Q: What does DFT-LDA give for a neutral Vac_{O} center (site 2 of 4) in VP2O7 (P1) (periodic cell with 40 atoms) (remark: doubtful)?
A: The theoretical largest energy gap near the Fermi level is 1.748 eV.

Q: What does HSE give for an Ag_{Pb} center in PbTi3O7 (P21/m) (1 in every 4 substituted)?
A: The theoretical largest energy gap near the Fermi level is 1.852 eV, the theoretical HOMO-LUMO gap is 0.940 eV, the net μ_spin per cell is 1 μB and the largest local spin magnetic moment μ_spin is 0.522 μB.

Task: estimate the HSE06+D3(BJ) result for an In_{Sn} center (next to 3 S and 3 Se) in ordered HfSnS2.5Se1.5 (P3m1) (1 in every 6 substituted).
Answer: theoretical largest energy gap near the Fermi level 1.204 eV and theoretical HOMO-LUMO gap 0.000 eV

Task: estimate the HSE06+D3(BJ) result for VCl3 (P-31m) (remark: doubtful).
Answer: theoretical largest energy gap near the Fermi level 2.523 eV
Measurements on VCl3 (R-3) find a band gap of 2.08 eV (film, 1 layer, 4.3 K, scanning tunnelling spectroscopy).

Q: What does TPSSh give for a neutral V_{Ga} center (site 3 of 3) in ordered Ga0.375Al0.625P (R3m) (periodic cell with 48 atoms) (remark: doubtful)?
A: The theoretical largest energy gap near the Fermi level is 0.678 eV, the net μ_spin per cell is 0.000 μB and the largest local spin magnetic moment μ_spin is 0.276 μB.

Q: What does HSE06+D3(BJ) give for an As_{S} center (4-fold site) in Bi2OS2 (Cmme) (1 in every 12 substituted) (remark: doubtful: a missing or small moment may come from starting with too little spin, or none)?
A: The theoretical largest energy gap near the Fermi level is 0.687 eV, the theoretical HOMO-LUMO gap is 0.000 eV, the net μ_spin per cell is 0.000 μB and the largest local spin magnetic moment μ_spin is 0.000 μB.
Measurements on Bi2OS2 (P4/nmm) find an optical gap of 0.99 eV (from a Tauc plot that assumes a direct transition, at an unstated temperature, by diffuse reflectance, on a powder).

Q: What does B3LYP give for Rb2SiAs2 (Ibam)?
A: The theoretical largest energy gap near the Fermi level is 2.131 eV and the theoretical HOMO-LUMO gap is 2.131 eV.

Task: estimate the TPSSh result for SrCaTi2N4 (P4mm).
Answer: theoretical largest energy gap near the Fermi level 1.583 eV and theoretical HOMO-LUMO gap 1.583 eV

Task: estimate the HSE result for Sn substituting for In in InAl2As3 (Pmn21) (1 in 4).
Answer: theoretical largest energy gap near the Fermi level 1.047 eV and theoretical HOMO-LUMO gap 0.000 eV

Q: What does N12-SX give for Cu2CdGeTe4 (I-42m) (remark: doubtful)?
A: The theoretical largest energy gap near the Fermi level is 0.635 eV.

Task: estimate the DD-r2SCANH result for Ba2BiInSe5 (Cmc21).
Answer: theoretical largest energy gap near the Fermi level 2.138 eV and theoretical HOMO-LUMO gap 2.138 eV
Measurements on it find an optical gap of 1.4 eV (powder, 298 K, diffuse reflectance).

Q: What does DFT-LDA give for a C_{Ge} center (site 2 of 7) in Sn2Si5Ge7 (P1) (1 in every 14 substituted)?
A: The theoretical largest energy gap near the Fermi level is 0.287 eV and the theoretical HOMO-LUMO gap is 0.287 eV.

Task: estimate the HSE result for a Te_{Bi} center (site 1 of 2) in NaScBi2O6 (R3) (with 25% tellurium) (remark: doubtful).
Answer: theoretical largest energy gap near the Fermi level 1.663 eV, theoretical HOMO-LUMO gap 0.860 eV, net μ_spin per cell 1 μB and largest local spin magnetic moment μ_spin 0.188 μB

Task: estimate the r2SCAN+rVV10 result for a Br_{O} center in delafossite AgAlO2 (R-3m) (1 in every 14 substituted).
Answer: theoretical largest energy gap near the Fermi level 1.364 eV and theoretical HOMO-LUMO gap 0.000 eV
Measurements on undoped AgAlO2 (3-layer polytype, R-3m) find a band gap of 3.2 eV (powder, diffuse reflectance).

Task: estimate the HSE result for Rb2Mg3GeP4 (C222).
Answer: theoretical largest energy gap near the Fermi level 1.665 eV and theoretical HOMO-LUMO gap 1.665 eV

Q: What does r2SCAN+rVV10 give for Ru substituting for Fe in AgFeF4 (Cmcm) (1 in 6) (remark: not the ground state)?
A: The theoretical largest energy gap near the Fermi level is 0.280 eV and the theoretical HOMO-LUMO gap is 0.171 eV.

Task: estimate the HISS result for BaSr2MoN4 (Pmn21).
Answer: theoretical largest energy gap near the Fermi level 3.610 eV and theoretical HOMO-LUMO gap 3.610 eV

Q: What does r²SCAN give for SrAl2Te4 (Cccm)?
A: The theoretical largest energy gap near the Fermi level is 1.956 eV and the theoretical HOMO-LUMO gap is 1.956 eV.

Q: What does HSE12 give for OsHCl6 (C2/m)?
A: The theoretical largest energy gap near the Fermi level is 2.296 eV, the theoretical HOMO-LUMO gap is 2.296 eV and the largest local spin magnetic moment μ_spin is 1.837 μB.

Task: estimate the DD-r2SCANH result for a Sb_{Bi} center in GdBiO4 (C2/c) (1 in every 4 substituted) (remark: doubtful).
Answer: theoretical largest energy gap near the Fermi level 2.382 eV

Q: What does DFT-LDA give for a neutral Cu_{i} center in ordered Cd0.5Hg0.5Te (P3121) (periodic cell with 36 atoms)?
A: The theoretical largest energy gap near the Fermi level is 0.629 eV and the theoretical HOMO-LUMO gap is 0.000 eV.

Q: What does DFT-LDA give for Rh substituting for Ta in Ta2O5 (Pmmn) (12.5% Rh) (remark: doubtful)?
A: The theoretical largest energy gap near the Fermi level is 0.536 eV.
Measurements on undoped Ta2O5 (phase not stated) find a band gap of 4.0 eV.

Task: estimate the GW (G₀W₀@r2SCAN) result for Cs2Hg3Ge2S8 (P-1).
Answer: theoretical largest energy gap near the Fermi level 3.403 eV and theoretical HOMO-LUMO gap 3.403 eV

Q: What does r²SCAN give for a neutral V_{Mn} center in BaMnCO3F2 (P63/m) (periodic cell with 48 atoms)?
A: The theoretical largest energy gap near the Fermi level is 1.374 eV and the theoretical HOMO-LUMO gap is 0.000 eV.

Q: What does HSE give for a Li_{Cd} center (site 4 of 5) in ordered CdS0.4Se0.6 (Cm) (1 in every 15 substituted)?
A: The theoretical largest energy gap near the Fermi level is 1.811 eV and the theoretical HOMO-LUMO gap is 0.000 eV.

Task: estimate the HSE result for CuInSiSe4 (I-4).
Answer: theoretical largest energy gap near the Fermi level 2.182 eV and theoretical HOMO-LUMO gap 2.182 eV

Task: estimate the r2SCAN0 result for S substituting for O (site 1 of 4) in GaNbO4 (C2/m) (1 in 24).
Answer: theoretical largest energy gap near the Fermi level 4.851 eV and theoretical HOMO-LUMO gap 4.851 eV

Q: What does HSE06+D3(BJ) give for a Cl_{I} center in HfBr2I2 (P-1) (1 in every 12 substituted)?
A: The theoretical largest energy gap near the Fermi level is 3.386 eV and the theoretical HOMO-LUMO gap is 3.386 eV.

Task: estimate the DD-r2SCANH result for HgCoC4N4Se4 (P1).
Answer: theoretical largest energy gap near the Fermi level 3.595 eV, theoretical HOMO-LUMO gap 3.595 eV and largest local spin magnetic moment μ_spin 2.582 μB

Q: What does DSH give for Cu2ZnSiSe4 (Pmn21)?
A: The theoretical largest energy gap near the Fermi level is 2.151 eV and the theoretical HOMO-LUMO gap is 2.151 eV.
In experiments on it, the band gap is 2.15 eV (wurtz-stannite, indirect, E perpendicular to c, extrapolated to 0 K).

Task: estimate the HSE result for a Ge_{P} center (8-fold site) in CsZn4P3 (P4/mmm) (1 in every 12 substituted).
Answer: theoretical largest energy gap near the Fermi level 0.595 eV and theoretical HOMO-LUMO gap 0.000 eV

Q: What does HSE give for a neutral V_{N} center (next to 4 In) in In5GaN6 (P2) (periodic cell with 24 atoms)?
A: The theoretical largest energy gap near the Fermi level is 1.419 eV and the theoretical HOMO-LUMO gap is 0.000 eV.